Crystal; Symmetry; expt.; Method; Remark; Result
CaCu5-type lanthanum pentanickel; P6/mmm; -; GGA-PBEsol; -; "near-Fermi-level density of states (DOS, window half-width ≈ 0.2 eV) 1.065 states/eV per atom; near-EF spin polarization -21.31 %; highest spin moment of any atom 0.306 μB"
CrRhPd6; P4/mmm; -; r2SCAN+rVV10; doubtful: it includes the strain energy of another functional's geometry; ΔHf 0.0 eV/atom
SnBr2; P-3m1; SnBr2 (Pnma): band gap 3.4 eV (powder, 300 K, diffuse reflectance); evGW0@PBEsol; -; calculated band gap 3.1 eV
Hf3SnSe8 (hafnium tin selenide); R-3m; -; rev-vdW-DF2; -; "reflectivity R(λ = 589 nm) 34.69 %; refractive index n (λ = 589 nm) 2.999; k at 589 nm 1.541; refractive index n (λ = 193 nm) 1.780; k at 193 nm 2.204"